Calculated properties

| formula | space group | case | functional | volume [Å³/atom] | experiment |
|---|---|---|---|---|---|
| Na3Mn2F7 | I4/mmm | - | PBE+U | 14.9 | - |
| Mn2Fe5Pt | Amm2 | - | GGA-PBEsol | 11.6 | - |
| BaSrHfTiO$_6$ | F$\bar{4}$3m, No. 216 | - | PET-OMAD-S (machine-learned potential) | 13.1 | - |
| Pb$_3$F$_5$Cl | Cmc2$_1$, No. 36 | pressure: 4.5 GPa | rSCAN | 16.6 | - |
| NaSn$_2$As$_2$ | R$\bar{3}$m, No. 166 | - | PET-OMAD-S (machine-learned potential) | 25.5 | volume 25.55 Å³/atom (diffraction) |
| PtSeTe | P3m1, No. 156 | P3m1 site ordering, fraction of unlike pairs = 100% | r2SCAN+D3(BJ) | 22.4 | - |
| CdZnSSe | P3m1 | +0.5% biaxial strain in the (0001) plane | Stillinger-Weber (force field) | 24.0 | - |
| chalcopyrite-type ZnGeP$_2$ | - | under uniaxial strain of +0.5% in the [001] direction | GGA-PBEsol | 19.7 | unstrained ZnGeP2 (I-42d): volume 20.05 Å³/atom (diffraction) |
| SnSiO$_4$ | F$\bar{4}$3m, No. 216 | - | AM05 | 23.0 | - |
| WMoCo$_6$ | P$\bar{6}$m2, No. 187 | under uniaxial strain of -2% in the [11$\bar{2}$0] direction | EAM (force field) | 12.3 | - |
| Cd$_4$S$_3$Se | Cm, No. 8 | - | PBE+D3(BJ) | 25.8 | - |
| Pt$_5$NiGe$_3$Si | Amm2, No. 38 | under uniaxial strain of -1% in the [100] direction | GGA-PBEsol | 15.2 | - |
| HfWN$_2$ | P$\bar{6}$m2, No. 187 | -1.2% (0001) biaxial strain | SevenNet-0 (machine-learned potential) | 10.2 | - |
| diamond cubic Sn | - | - | GGA-PBE | 36.8 | volume 34.19 Å³/atom (diffraction) |
| B19 MoIr | Pmma | +2% uniaxial strain along [010] | r²SCAN | 15.0 | unstrained MoIr (Pmma): volume 14.64 Å³/atom (diffraction) |
| NaSr$_2$SiI | P4mm, No. 99 | - | vdW-DF-C09 | 40.1 | - |
| HgAlInS2Se2 | C2 | - | SevenNet-l3i5 (machine-learned potential) | 26.7 | - |
| stannite Cu$_2$CdSnSe$_4$ | - | -0.8% (001) biaxial strain | GGA-PBEsol | 23.9 | unstrained Cu2CdSnSe4 (I-42m): volume 24.26 Å³/atom (diffraction) |
| CdAl$_4$O$_7$ | C2/c, No. 15 | under uniaxial strain of -1.2% in the [100] direction | PET-OMAD-S (machine-learned potential) | 12.2 | - |
| CdZnS$_2$ | P3m1, No. 156 | under uniaxial strain of -0.75% in the [1$\bar{1}$00] direction | PET-MAD-S 1.6 (machine-learned potential) | 22.3 | - |
| BCT-ZnO | - | - | WC | 12.3 | ZnO (P63mc): volume 11.80 Å³/atom (diffraction) |
| CdCl$_2$ | P$\bar{3}$m1, No. 164 | - | PBE+D3(BJ) | 25.1 | CdCl2 (R-3m): volume 24.94 Å³/atom (diffraction) |
| In$_3$GaO$_6$ | R32, No. 155 | - | SevenNet-0+D3(BJ) (machine-learned potential) | 12.2 | - |
| SrBaRu$_2$O$_6$ | Fm$\bar{3}$m, No. 225 | -4.5% (001) biaxial strain | GGA-PBE | 12.4 | - |
| Li2TaNbO6 | P4/mmm | - | MACE-MPA-0+D3(BJ) (machine-learned potential) | 12.4 | - |
| Hf2TiMoN4 | P4mm | at 6 GPa | GGA-PBE | 10.7 | - |
| Pb2LaTaO6 | C2/m | - | SevenNet-0 (machine-learned potential) | 15.9 | - |
| CsLuMn$_2$O$_6$ | P$\bar{6}$m2, No. 187 | pressure: 6 GPa | MACE-MPA-0 (machine-learned potential) | 12.0 | - |
| KCl | F$\bar{4}$3m, No. 216 | - | PET-OMAD-S (machine-learned potential) | 42.1 | KCl (Fm-3m): volume 31.08 Å³/atom (298 K, diffraction) |
| Ag3AuIn4N4I4 | C2 | +2.4% uniaxial strain along [010] | GGA-PBE | 25.5 | - |
| Ta2Nb4AsP5 | Cm | +1% uniaxial strain along [001] | GGA-PBE | 16.3 | - |
| In$_2$AlGaN$_4$ | Cm, No. 8 | +1% (100) biaxial strain | GGA-PBEsol | 13.2 | - |